Compound  Symmetry  Theory  Result  experiment
C7H7NO6Zn  C2/c  r2SCAN with spin–orbit coupling  valence-band spin splitting 0.00 meV; valence-band linear Rashba/Dresselhaus spin-splitting coefficient 0.00 eV Å; spin splitting of the conduction band 0.00 meV; linear spin-splitting coefficient of the conduction band 0.00 eV Å  -
Np2Pu3NbN6  C2/m  DFT-r2SCAN  Nb–N nearest-neighbor distance 2.23 Å; Np–N nearest-neighbor distance 2.40 Å; Pu–N nearest-neighbor distance 2.44 Å  -
Tm2Te4O11  C2/c  DFT-r2SCAN  V/N 14.1 Å³/atom  volume = 14.14 Å³/atom (diffraction)
CaSc4Ag5  P4/mmm  DFT-r2SCAN  spectral extent of optical hyperbolicity 0.00 eV; mean imaginary part of the interband dielectric function from 800 to 2500 nm 19  -
ordered Sr2MgW0.2Mo0.8O6  P-1  DFT-r2SCAN  average Bader charge of Sr 1.64 e; average Bader charge of Mg 1.76 e; average Bader charge of W 3.13 e; average Bader charge of Mo 2.87 e; average Bader charge of O -1.33 e  -
Mg5TaPt6  Cmmm  DFT-r2SCAN  E_f -0.85 eV/atom  -
Ba4FeTi2O10  Cmce  r2SCAN+U  opposite-spin valence band edge below the VBM 0.46 eV; conduction band edge splitting ΔE_c between spin channels 0.29 eV  -
MgAu2Ga  P63/mmc  DFT-r2SCAN  Au–Ga nearest-neighbor distance 2.65 Å; Mg–Au nearest-neighbor distance 2.89 Å  -
Hf2Se3  C2/c  DFT-r2SCAN  Hf–Se nearest-neighbor distance 2.63 Å  -
La3Au4Al4  Immm  DFT-r2SCAN  (ρλ)_max (worst transport axis) 26.3 ×10⁻¹⁶ Ω m²  -
HfNbAl4  F-43m  DFT-r2SCAN  R(450 nm) 53 %; R(550 nm) 54 %; R(633 nm) 56 %; R(650 nm) 55 %  -
Hf2Mn7  C2  DFT-r2SCAN  computed E_g (with SOC) 0.00 eV  -
Nb6ZnSn  Cmmm  DFT-r2SCAN  unscreened free-electron (Drude) plasma energy 3.79 eV; minimum unscreened ħω_p over polarizations 3.26 eV; energy of the lowest-lying plasmon 19.24 eV; −ε_1/ε_2 at 633 nm 0.01; α_s (opaque sample) 38 %; visible light transmittance of a 10 nm film 16 %  -
BaPu(PO4)2  C2/m  DFT-HSE06  computed minimum direct band gap 3.15 eV  -
LiPd4P2  Cmmm  DFT-r2SCAN  V/N 15.2 Å³/atom  -
LaRuGeF  P4/nmm  DFT-r2SCAN  g(E_F) 0.28 per eV per atom  -